Calculations on tetragonal SnPbSeTe [P4/nmm] with rev-vdW-DF2 yield an a-axis length of 4.426 angstrom, a unit-cell edge length c of 12.56 angstrom, a density ρ of 7.185 g cm⁻³, a mean nearest-neighbor separation of 3.041 angstrom, a minimum distance from Pb to its nearest neighbors of 3.129 angstrom and a longest Pb–neighbour distance in the first coordination sphere of 3.210 angstrom. With r²SCAN, we obtain for monoclinic In$_6$AlAs$_2$Sb$_5$ [Cm] an a-axis length of 14.86 angstrom, a b lattice parameter of 4.512 angstrom, a unit-cell edge length c of 13.54 angstrom, a density ρ of 5.420 g cm⁻³, a mean nearest-neighbor separation of 2.705 angstrom and a conventional unit cell angle β of 95.77 degrees. With HSE, we obtain for Li2Ta2SeTe3 [P3m1] (at 4 GPa) an a-axis length of 3.603 angstrom, a unit-cell edge length c of 14.16 angstrom, a density ρ of 8.734 g cm⁻³, a mean nearest-neighbor separation of 2.698 angstrom, a minimum distance from Ta to its nearest neighbors of 2.619 angstrom and a longest Ta–neighbour distance in the first coordination sphere of 2.754 angstrom. With rVV10, we obtain for C17H13F3O5S [P-1] (at 2 GPa) (remark: doubtful) an a-axis length of 7.731 angstrom. With r²SCAN, we obtain for tetragonal CoPtNi$_3$Al$_5$ [P4mm] (18% unlike-species pairs, P4mm ordering) an a-axis length of 2.856 angstrom, a unit-cell edge length c of 14.90 angstrom, a density ρ of 7.716 g cm⁻³ and a mean nearest-neighbor separation of 2.490 angstrom. Calculations on InGaAl2Sb4 [P222, no. 16] with r²SCAN yield an a-axis length of 3.185 angstrom, a b lattice parameter of 7.808 angstrom, a unit-cell edge length c of 7.892 angstrom, a density ρ of 6.138 g cm⁻³, a mean nearest-neighbor separation of 2.833 angstrom and a minimum distance from Al to its nearest neighbors of 2.776 angstrom. Calculations on rhombohedral HfZr$_6$N$_7$ [R$\bar{3}$m] (under 9 GPa pressure) with r²SCAN yield an a-axis length of 3.198 angstrom, a unit-cell edge length c of 55.07 angstrom, a density ρ of 8.414 g cm⁻³, a mean nearest-neighbor separation of 2.257 angstrom, a minimum distance from Hf to its nearest neighbors of 2.226 angstrom and a longest Hf–neighbour distance in the first coordination sphere of 2.226 angstrom. Calculations on Mo3VS7Te [Pm] with r2SCAN+D3(BJ) yield an a-axis length of 5.562 angstrom, a b lattice parameter of 3.218 angstrom, a unit-cell edge length c of 12.42 angstrom, a density ρ of 5.160 g cm⁻³, a mean nearest-neighbor separation of 2.403 angstrom and a conventional unit cell angle β of 90.23 degrees. With r2SCAN+D3(BJ), we obtain for 3R-tantalum diselenide [R3m] (under 2 GPa pressure) an a-axis length of 3.423 angstrom, a unit-cell edge length c of 18.77 angstrom, a density ρ of 8.865 g cm⁻³, a mean nearest-neighbor separation of 2.581 angstrom, a minimum distance from Ta to its nearest neighbors of 2.579 angstrom and a longest Ta–neighbour distance in the first coordination sphere of 2.583 angstrom. Experimentally, TaSe2 (3R, R3m) at ambient pressure has a = 3.437 Å and a density of 8.6 g/cm³. With HSE, we obtain for delafossite YCuO$_2$ [R$\bar{3}$m] ((10$\bar{1}$0) biaxial strain, ε = +2.4%) an a-axis length of 3.495 angstrom, a unit-cell edge length c of 17.53 angstrom, a density ρ of 4.855 g cm⁻³, a mean nearest-neighbor separation of 1.961 angstrom, a minimum distance from O to its nearest neighbors of 1.857 angstrom and a longest O–neighbour distance in the first coordination sphere of 1.857 angstrom. Experiment gives unstrained YCuO2 (delafossite, R-3m) a = 3.533, c = 17.136 Å. Calculations on hexagonal tantalum nitride [P6$_3$/mmc] with r²SCAN yield an a-axis length of 2.952 angstrom, a unit-cell edge length c of 5.643 angstrom and an average Ta-site bond length (6 nearest neighbors) of 2.213 angstrom. Experimentally, TaN (P63/mmc) has a = 3.048, c = 4.918 Å (diffraction). With r²SCAN, we obtain for rhombohedral SrAlB$_2$O$_6$ [R$\bar{3}$] (under 8 GPa pressure) an a-axis length of 4.836 angstrom, a unit-cell edge length c of 14.97 angstrom, a density ρ of 3.816 g cm⁻³, a mean nearest-neighbor separation of 1.525 angstrom, a minimum distance from Sr to its nearest neighbors of 2.560 angstrom and a longest Sr–neighbour distance in the first coordination sphere of 2.560 angstrom. With GGA-PBEsol, we obtain for tetragonal Fe$_2$Pd$_9$Bi [I4/mmm] (under 2.5 GPa pressure) (remark: not the ground state) an a-axis length of 5.515 angstrom, a unit-cell edge length c of 23.29 angstrom, a density ρ of 11.98 g cm⁻³, a mean nearest-neighbor separation of 2.711 angstrom, a minimum distance from Bi to its nearest neighbors of 2.758 angstrom and a longest Bi–neighbour distance in the first coordination sphere of 2.807 angstrom. Calculations on orthorhombic BaP$_2$O$_4$H$_4$ [Ccce] (uniaxial strain ∥ [001]: +1%) with r2SCAN+D3(BJ) yield an a-axis length of 6.247 angstrom, a b lattice parameter of 14.82 angstrom, a unit-cell edge length c of 6.178 angstrom, a density ρ of 3.103 g cm⁻³, a mean nearest-neighbor separation of 1.567 angstrom and a minimum distance from P to its nearest neighbors of 1.403 angstrom. As measured, BaP2O4H4 (Ccce) has a = 6.239, b = 15.584, c = 6.173 Å (296 K, diffraction, on the paper's own axes). As measured, unstrained BaP2O4H4 (phase not stated) has a density of 2.9 g/cm³ (powder). With r²SCAN, we obtain for hexagonal Ti$_2$InN [P6$_3$/mmc] ((0001) biaxial strain, ε = -1.5%) an a-axis length of 3.027 angstrom, a unit-cell edge length c of 14.20 angstrom, a density ρ of 6.622 g cm⁻³, a mean nearest-neighbor separation of 2.309 angstrom, a minimum distance from Ti to its nearest neighbors of 2.088 angstrom and a longest Ti–neighbour distance in the first coordination sphere of 2.088 angstrom. In experiments on unstrained Ti2InN (P63/mmc), the density is 6.54 g/cm³ (theoretical density from lattice parameters). In experiments on unstrained Ti2InN (hexagonal, P63/mmc), a = 3.07, c = 13.97 Å. Calculations on La6GePb2 [Amm2] with r²SCAN yield an a-axis length of 4.518 angstrom, a b lattice parameter of 14.84 angstrom, a unit-cell edge length c of 8.806 angstrom, a density ρ of 7.430 g cm⁻³ and a mean nearest-neighbor separation of 3.176 angstrom.